Simulation summary

antifluorite Na2Se (Fm-3m), at 2 GPa
functional: PBEsol
mean atomic volume: 24 Å³/atom
experiment: Na2Se (Fm-3m) at ambient pressure: volume 26.31 Å³/atom (diffraction)

NaLi7Se4 (P-43m)
functional: HSE06
calculated E$_g$: 3.9 eV

ordered In$_{0.5}$Al$_{0.5}$As$_{0.5}$P$_{1.5}$ (P3m1)
functional: PBEsol
density: 3.820 g/cm³
mean nearest-neighbor separation: 2.395 Å
unit-cell parameter a: 4.192 Å
cell length c: 8.845 Å
average nearest-neighbor distance at the 4-coordinate As site: 2.406 Å

rock-salt CaO (Fm-3m), at 5 GPa
functional: PBEsol
remark: without LO-TO splitting
maximum zone-center phonon frequency (no LO-TO splitting): 303 1/cm
experiment: CaO (Fm-3m) at ambient pressure: highest zone-centre phonon 311 cm⁻¹

rock-salt zirconium mononitride
functional: LAK
density of states within about 0.4 eV of the Fermi energy: 0.313 states/eV per atom

zinc-blende GaP (F-43m), at 2 GPa
functional: PBE
mean atomic volume: 20 Å³/atom
experiment: GaP (F-43m) at ambient pressure: volume 20.24 Å³/atom (diffraction)

cubic mercury(II) fluoride
functional: PBEsol
electron effective mass m*: 0.26 mₑ

zinc-blende boron monophosphide, -1.2% uniaxial strain along [111]
functional: PBEsol
G$_{VRH}$: 165.4 GPa
Young's modulus (Voigt–Reuss–Hill average): 377.7 GPa
strain-induced change in total energy: 2.194 meV per atom
σ$_{uniaxial}$ (tensile > 0): -5.054 GPa
isotropic Poisson ratio (VRH): 0.141
experiment: unstrained BP (F-43m): shear modulus 136 GPa, Young's modulus 324 GPa, Poisson's ratio 0.19

Mo$_2$LaB$_2$ (I4/mmm)
functional: PET-OMat-S (machine-learned potential)
elastic constant C$_{44}$: 75.71 GPa
isotropic Poisson ratio (VRH): 0.245
longitudinal sound velocity v$_l$ (polycrystalline): 4.924 km s⁻¹
polycrystalline shear wave velocity: 2.861 km s⁻¹
θ$_D$ from elastic constants: 375.1 K

C15 Zn$_2$Zr (Fd-3m), -1% uniaxial strain along [001]
functional: PBEsol
density of states within about 0.2 eV of the Fermi energy: 1.227 states/eV per atom
directionally averaged bare plasma frequency: 3.937 eV
in-plane Drude plasma frequency: 3.955 eV
ω$_p$ ∥ c: 3.900 eV
directionally averaged resistivity–mean free path product: 9.652 10⁻¹⁶ Ω m²
ρλ figure of merit for basal-plane transport: 9.512 10⁻¹⁶ Ω m²

carborundum (SiC) (Cmmm), +6.75% shear strain between [010] and [100]
functional: LDA
strain-induced change in total energy: 2.914 meV per atom
shear stress σ$_s$: 1.046 GPa

AlCuRu (F-43m)
functional: PBEsol
mean atomic volume: 15 Å³/atom

zinc-blende Si$_{0.5}$Ge$_{0.5}$
functional: GFN1-xTB (tight binding)
electron effective mass m*: 0.31 mₑ

scandium monoselenide (ScSe) (Fm-3m), on the lattice of LaSe
functional: PBE
density of states within about 0.2 eV of the Fermi energy: 1.182 states/eV per atom
average v$_F$: 3.767 10⁵ m/s

zinc-blende boron monoarsenide, +0.75% biaxial strain in the (001) plane
functional: PBEsol
density: 5.194 g/cm³
mean nearest-neighbor separation: 2.073 Å
shortest B–neighbor distance in the first coordination shell: 2.073 Å
distance from boron to the furthest atom in its first coordination sphere: 2.073 Å
lattice strain Δd/d$_0$ of the (001) planes: -0.387 %
experiment: unstrained BAs (zincblende, F-43m): density 5.22 g/cm³ (300 K)

MoTiC2 (P-3m1)
functional: PET-OMat-S (machine-learned potential)
mean atomic volume: 11 Å³/atom

2H-silver gallate (P6$_3$/mmc)
functional: PBEsol
remark: without LO-TO splitting
maximum zone-center phonon frequency (no LO-TO splitting): 687 1/cm
experiment: AgGaO2 (3-layer polytype, R-3m): highest zone-centre phonon 674 cm⁻¹ (powder, Raman)

WC-type molybdenum monophosphide, at 6 GPa
functional: PBEsol
ρλ figure of merit for basal-plane transport: 12.27 10⁻¹⁶ Ω m²
ρ$_{0λ}$ along c: 8.855 10⁻¹⁶ Ω m²

L12 Pd$_3$Au
functional: PET-OMAD-S (machine-learned potential)
bulk modulus B$_0$: 173 GPa

vacancy-ordered double perovskite rubidium hexachlorozirconate
functional: PBE
remark: doubtful
electron effective mass m*: 1.94 mₑ

ScInN2 (P4/mmm)
functional: r²SCAN
remark: doubtful
orientationally averaged effective hole mass (harmonic average): 0.532 mₑ

Cd$_2$SrP$_2$ (C2/m)
functional: PET-OMAD-S (machine-learned potential)
bulk modulus B$_0$: 61 GPa

NaZnAs (P4/nmm), -0.75% biaxial strain in the (001) plane
functional: PET-MAD-S 1.6+D3(BJ) (machine-learned potential)
average lattice thermal conductivity at room temperature: 3.285 W/m-K
κ$_{lat}$ ⊥ c at room temperature: 3.895 W/m-K
lattice thermal conductivity κ$_L$ along c at room temperature: 2.065 W/m-K
average κ$_L$ at room temperature (isotopically pure): 3.312 W/m-K

zinc-blende ZnS (F-43m)
functional: PBE
mean atomic volume: 20 Å³/atom
experiment: volume 19.78 Å³/atom (diffraction)